DFT results

Formula; Space group; Case; Functional; Remark; Result; measured
GeSi4C; Cm; -; PET-OMAD-S (machine-learned potential); -; lowest optical phonon at the zone centre (negative if imaginary) 119.8 cm⁻¹; -
cubic PtPd₃Si₈; Pm3̄m; -; AM05; -; formation energy -0.35 eV/atom; -
hexagonal germania; -; +3% biaxial strain in the (0001) plane; DFT (PBEsol); -; volume 14.3 Å³/atom; unstrained GeO2 (P3121): volume = 13.54 Å³/atom (298 K, diffraction)
tetragonal InY₂CaO; P4/mmm; -; SevenNet-0 (machine-learned potential); without LO-TO splitting; highest zone-center phonon frequency 232 cm-1; -
trigonal CdBa₂O₃; P3̄m1; -; optB88-vdW; without LO-TO splitting; highest zone-center phonon frequency 411 cm-1; -
trigonal AlGa₇N₅As₃; P3m1; -3% biaxial strain in the (0001) plane; HSE06 hybrid DFT; -; "density of states within about 0.4 eV of the Fermi level 0.058 states/eV per atom; energy relative to the unstrained cell 23.54 meV/atom; mean in-plane stress, positive in tension -8.813 GPa"; -
tetragonal Al₃AuFeMn; I4/mmm; -; PBEsol+SOC; -; "density of states within about 0.4 eV of the Fermi level 0.763 states/eV per atom; largest spin moment on one atom 1.599 μB; largest orbital moment on one atom, in size 0.032 μB"; -
tetragonal MoCaS₄; I4₁/a; -; DFT (PBEsol); -; bulk modulus 43 GPa; -
LuGa2Ge2; I4/mmm; on the lattice of LaGa2Ge2; HISS; -; density of states within about 0.2 eV of the Fermi level 0.313 states/eV per atom; -
H2HgNCl; Pmma; -1% uniaxial strain along [010]; evGW@r2SCAN; -; calculated smallest direct gap 5.606 eV; -
rhombohedral Au₃Sr₂Si; R3̄m; -; r2SCAN+rVV10; -; volume 21.6 Å³/atom; -
tetragonal GaNiAu₂; P4/mmm; -; N12-SX; -; calculated band gap 0.00 eV; -